Simulation summary

PtAsP in P2₁3, no. 198, temperature: 300 by DFT (r2SCAN) -> max. principal κL (300 K, BTE, r2SCAN) 45.22 W/(m·K), average lattice thermal conductivity κL at 300 K without isotope scattering (Boltzmann transport equation, r2SCAN) 45.84 W/(m·K), τ_4ph⁻¹/τ_tot⁻¹ for heat-carrying modes (r2SCAN-BTE, T = 300 K) 3 %, r2SCAN BTE mean free path Λ50 at 50% thermal conductivity accumulation at 300 K 257.8 nm
ScAl₃(BO₃)₄ in R32, no. 155, temperature: 300 by DFT (r2SCAN) -> max. principal κL (300 K, BTE, r2SCAN) 11.52 W/(m·K), average lattice thermal conductivity κL at 300 K without isotope scattering (Boltzmann transport equation, r2SCAN) 9.63 W/(m·K), τ_4ph⁻¹/τ_tot⁻¹ for heat-carrying modes (r2SCAN-BTE, T = 300 K) 5 %, r2SCAN BTE mean free path Λ50 at 50% thermal conductivity accumulation at 300 K 26.1 nm, lattice contribution to the thermal conductivity along a at 300 K (Boltzmann transport, r2SCAN functional) 8.62 W/(m·K), lattice thermal cond. κ_latt ∥ b (T = 300 K, r2SCAN, Boltzmann eq.) 8.62 W/(m·K)
copper vanadium selenide in P-43m, no. 215 by DFT (r2SCAN) -> max. principal κL (300 K, BTE, r2SCAN) 7.08 W/(m·K), r2SCAN BTE mean free path Λ50 at 50% thermal conductivity accumulation at 300 K 109.0 nm, average lattice thermal conductivity κL at 300 K without isotope scattering (Boltzmann transport equation, r2SCAN) 7.25 W/(m·K), τ_4ph⁻¹/τ_tot⁻¹ for heat-carrying modes (r2SCAN-BTE, T = 300 K) 13 %
barium hexafluoronickelate(IV) in R-3, no. 148, temperature: 300 by DFT (r2SCAN) -> max. principal κL (300 K, BTE, r2SCAN) 4.98 W/(m·K), r2SCAN phonon thermal conductivity κph in the direction of poorest heat conduction at 300 K 2.35 W/(m·K), maximum-to-minimum directional phonon thermal conductivity ratio at 300 K from the r²SCAN functional 2.1, average lattice thermal conductivity κL at 300 K without isotope scattering (Boltzmann transport equation, r2SCAN) 3.25 W/(m·K), average frequency-normalised phonon broadening at 300 K at the r2SCAN level 2.0 %, τ_4ph⁻¹/τ_tot⁻¹ for heat-carrying modes (r2SCAN-BTE, T = 300 K) 23 %
Ba₂CaLaSb₃ in P3c1, no. 158, temperature: 300 by r2SCAN+rVV10 -> max. principal κL (300 K, BTE, r2SCAN) 0.94 W/(m·K), average lattice thermal conductivity κL at 300 K without isotope scattering (Boltzmann transport equation, r2SCAN) 0.68 W/(m·K), τ_4ph⁻¹/τ_tot⁻¹ for heat-carrying modes (r2SCAN-BTE, T = 300 K) 8 %, r2SCAN BTE mean free path Λ50 at 50% thermal conductivity accumulation at 300 K 20.9 nm, lattice contribution to the thermal conductivity along a at 300 K (Boltzmann transport, r2SCAN functional) 0.55 W/(m·K), lattice thermal cond. κ_latt ∥ b (T = 300 K, r2SCAN, Boltzmann eq.) 0.55 W/(m·K)
π-samarium borate in C2/c, no. 15, temperature: 300 by DFT (r2SCAN) -> max. principal κL (300 K, BTE, r2SCAN) 9.03 W/(m·K), average lattice thermal conductivity κL at 300 K without isotope scattering (Boltzmann transport equation, r2SCAN) 8.08 W/(m·K), τ_4ph⁻¹/τ_tot⁻¹ for heat-carrying modes (r2SCAN-BTE, T = 300 K) 4 %, r2SCAN BTE mean free path Λ50 at 50% thermal conductivity accumulation at 300 K 100.4 nm
stannite CuZn₂GaS₄, temperature: 300 by DFT (r2SCAN) -> max. principal κL (300 K, BTE, r2SCAN) 16.79 W/(m·K), average lattice thermal conductivity κL at 300 K without isotope scattering (Boltzmann transport equation, r2SCAN) 16.42 W/(m·K), τ_4ph⁻¹/τ_tot⁻¹ for heat-carrying modes (r2SCAN-BTE, T = 300 K) 14 %, r2SCAN BTE mean free path Λ50 at 50% thermal conductivity accumulation at 300 K 309.4 nm
chalcopyrite zinc silicon arsenide in I-42d, no. 122, temperature: 300 by DFT (r2SCAN) -> max. principal κL (300 K, BTE, r2SCAN) 22.70 W/(m·K), average lattice thermal conductivity κL at 300 K without isotope scattering (Boltzmann transport equation, r2SCAN) 22.97 W/(m·K), τ_4ph⁻¹/τ_tot⁻¹ for heat-carrying modes (r2SCAN-BTE, T = 300 K) 9 %, r2SCAN BTE mean free path Λ50 at 50% thermal conductivity accumulation at 300 K 256.8 nm, lattice contribution to the thermal conductivity along a at 300 K (Boltzmann transport, r2SCAN functional) 22.70 W/(m·K), lattice thermal cond. κ_latt ∥ b (T = 300 K, r2SCAN, Boltzmann eq.) 22.70 W/(m·K) [measured: thermal conductivity = 14 W/(m K) (300 K)]
SrPbGeS4 in Ama2, temperature: 300 by DFT (r2SCAN) -> max. principal κL (300 K, BTE, r2SCAN) 0.46 W/(m·K), r2SCAN BTE phonon thermal conductivity κph in the direction of poorest heat conduction at 300 K 0.38 W/(m·K), ratio of largest to smallest principal lattice thermal conductivity at 300 K from the phonon Boltzmann equation at the r²SCAN level 1.23, average lattice thermal conductivity κL at 300 K without isotope scattering (Boltzmann transport equation, r2SCAN) 0.42 W/(m·K), r2SCAN Boltzmann-equation mean phonon linewidth relative to frequency at 300 K 6.7 %, wave-like tunneling fraction of the lattice thermal conductivity at 300 K from the Boltzmann transport equation with r2SCAN 39 %
indium(III) selenide in Imm2, no. 44, temperature: 300 by DFT (r2SCAN) -> max. principal κL (300 K, BTE, r2SCAN) 4.03 W/(m·K), r2SCAN BTE phonon thermal conductivity κph in the direction of poorest heat conduction at 300 K 1.63 W/(m·K), ratio of largest to smallest principal lattice thermal conductivity at 300 K from the phonon Boltzmann equation at the r²SCAN level 2.48, average lattice thermal conductivity κL at 300 K without isotope scattering (Boltzmann transport equation, r2SCAN) 2.51 W/(m·K), r2SCAN Boltzmann-equation mean phonon linewidth relative to frequency at 300 K 2.1 %, wave-like tunneling fraction of the lattice thermal conductivity at 300 K from the Boltzmann transport equation with r2SCAN 2 %
NbS₂F₂ in P-1, no. 2, temperature: 300 by r2SCAN+rVV10 -> max. principal κL (300 K, BTE, r2SCAN) 23.46 W/(m·K), average lattice thermal conductivity κL at 300 K without isotope scattering (Boltzmann transport equation, r2SCAN) 13.53 W/(m·K), τ_4ph⁻¹/τ_tot⁻¹ for heat-carrying modes (r2SCAN-BTE, T = 300 K) 5 %, r2SCAN BTE mean free path Λ50 at 50% thermal conductivity accumulation at 300 K 75.5 nm
Na₅TaO₅ in C2/c, no. 15, temperature: 300 by DFT (r2SCAN) -> max. principal κL (300 K, BTE, r2SCAN) 3.73 W/(m·K), average lattice thermal conductivity κL at 300 K without isotope scattering (Boltzmann transport equation, r2SCAN) 3.06 W/(m·K), τ_4ph⁻¹/τ_tot⁻¹ for heat-carrying modes (r2SCAN-BTE, T = 300 K) 8 %, r2SCAN BTE mean free path Λ50 at 50% thermal conductivity accumulation at 300 K 19.5 nm
AgIn2S3Cl in Imm2, temperature: 300 by DFT (r2SCAN) -> max. principal κL (300 K, BTE, r2SCAN) 0.80 W/(m·K), r2SCAN BTE phonon thermal conductivity κph in the direction of poorest heat conduction at 300 K 0.66 W/(m·K), ratio of largest to smallest principal lattice thermal conductivity at 300 K from the phonon Boltzmann equation at the r²SCAN level 1.21, average lattice thermal conductivity κL at 300 K without isotope scattering (Boltzmann transport equation, r2SCAN) 0.73 W/(m·K), average frequency-normalised phonon broadening at 300 K at the r2SCAN level 7.2 %, off-diagonal share of κ_lat at 300 K with the r2SCAN meta-GGA 32 %
CuGa₃P₂S₂ in Pmn2₁, no. 31, temperature: 300 by DFT (r2SCAN) -> max. principal κL (300 K, BTE, r2SCAN) 15.77 W/(m·K), r2SCAN BTE phonon thermal conductivity κph in the direction of poorest heat conduction at 300 K 13.84 W/(m·K), ratio of largest to smallest principal lattice thermal conductivity at 300 K from the phonon Boltzmann equation at the r²SCAN level 1.14, average lattice thermal conductivity κL at 300 K without isotope scattering (Boltzmann transport equation, r2SCAN) 14.95 W/(m·K), r2SCAN Boltzmann-equation mean phonon linewidth relative to frequency at 300 K 1.6 %, wave-like tunneling fraction of the lattice thermal conductivity at 300 K from the Boltzmann transport equation with r2SCAN 1 %
CsPdTe₂ in Cmce, no. 64, temperature: 300 by r2SCAN+rVV10 -> max. principal κL (300 K, BTE, r2SCAN) 0.42 W/(m·K), average lattice thermal conductivity κL at 300 K without isotope scattering (Boltzmann transport equation, r2SCAN) 0.35 W/(m·K), τ_4ph⁻¹/τ_tot⁻¹ for heat-carrying modes (r2SCAN-BTE, T = 300 K) 13 %, r2SCAN BTE mean free path Λ50 at 50% thermal conductivity accumulation at 300 K 10.3 nm, lattice contribution to the thermal conductivity along a at 300 K (Boltzmann transport, r2SCAN functional) 0.23 W/(m·K), lattice thermal cond. κ_latt ∥ b (T = 300 K, r2SCAN, Boltzmann eq.) 0.40 W/(m·K)
wurtzite-derived orthorhombic zinc tin nitride in Pna2₁, no. 33, temperature: 300 by DFT (r2SCAN) -> max. principal κL (300 K, BTE, r2SCAN) 46.52 W/(m·K), average lattice thermal conductivity κL at 300 K without isotope scattering (Boltzmann transport equation, r2SCAN) 53.07 W/(m·K), τ_4ph⁻¹/τ_tot⁻¹ for heat-carrying modes (r2SCAN-BTE, T = 300 K) 6 %, r2SCAN BTE mean free path Λ50 at 50% thermal conductivity accumulation at 300 K 283.4 nm